DFT results

Compound & Space group & Case & Method & Remark & Result & experiment \\
\hline
FeCo$_{2}$B & Pnma, orthorhombic & (110) slab & r2SCAN & - & E$_{ads}$(H) from r2SCAN -0.766 eV; energy of adsorption of CO (r²SCAN meta-GGA) -1.92 eV; r2SCAN adsorption energy of H relative to that of CO 1.15 eV & - \\
BiZr$_{4}$Te$_{3}$ & P$\bar{6}$m2, hexagonal & - & r2SCAN & - & volume 25 Å^3/atom & - \\
CdIn4As4S & R3m & interstitial O & the study of a defect (r2SCAN+rVV10, against HSE06's band edges) & - & defect formation energy at mid-gap under the most favorable growth conditions 1.79 eV; formation energy of the interstitial with the Fermi level at midgap, referenced to the pure element -0.91 eV & - \\
CuAlSnSe$_{4}$ & I$\bar{4}$, tetragonal & (105) slab & r2SCAN & - & E$_{surf}$ 0.4 J/m2 & - \\
calcium tetraboride (CaB$_{4}$) & P4/mbm, tetragonal & (100) slab & r2SCAN+rVV10 & - & workfunction 3.7 eV & - \\
RbZnAs & P$\bar{6}$m2, hexagonal & - & r2SCAN+rVV10 & - & lowest antisite pair formation energy 2.59 eV & - \\
Ca2AgSbO6 & P21/c & - & r2SCAN+rVV10 & - & volume 13 Å^3/atom & - \\
CuNi$_{2}$O$_{4}$ & Fd$\bar{3}$m, cubic & (110) slab, slab: large & r2SCAN & - & E$_{ads}$(H) from r2SCAN -1.89 eV; energy of adsorption of CH$_{3}$ (r²SCAN meta-GGA) -0.61 eV; r2SCAN adsorption energy of H relative to that of CH$_{3}$ -1.28 eV & - \\
Sr$_{2}$CaAlO$_{4}$F & Ima2, orthorhombic & - & r2SCAN & - & volume 13 Å^3/atom & - \\
body-centered cubic barium metal & - & - & r2SCAN & - & volume 65 Å^3/atom & volume = 62.50 Å³/atom (5 K, diffraction) \\
VZn$_{6}$ & Fm$\bar{3}$m, cubic & - & r2SCAN+rVV10 & - & crystal density 6.86 g/cm^3; energy relative to the most stable decomposition products 58 meV per atom; cohesive energy of the solid 2.15 eV per atom; DOS(E$_{F}$) 0.45 per eV per atom & - \\
maricite-type sodium cobalt phosphate & - & (110) slab & HSE06, as a correction to r2SCAN+rVV10 & about 0.3 eV less on a face of like energy & HSE06 ionisation potential (IP) 7.81 eV; hybrid-functional (HSE06) electron affinity at the most stable facet 2.88 eV & - \\
Er$_{2}$MoO$_{6}$ & C2/c, monoclinic & - & HSE06 & - & ΔE$_{f}$ -3.0 eV per atom & - \\
CaLa2S2F4 & I4/mmm & (001) surface & r2SCAN & - & ionisation energy 6.6 eV & - \\
Ba$_{3}$Ca$_{4}$Au$_{4}$ & Immm, orthorhombic & - & r2SCAN+rVV10 & - & ΔE$_{f}$ -0.6 eV per atom & - \\
MgHfO3 & R3c & (11-20) surface, another cut & r2SCAN & - & E$_{surf}$ 1.8 J/m2 & - \\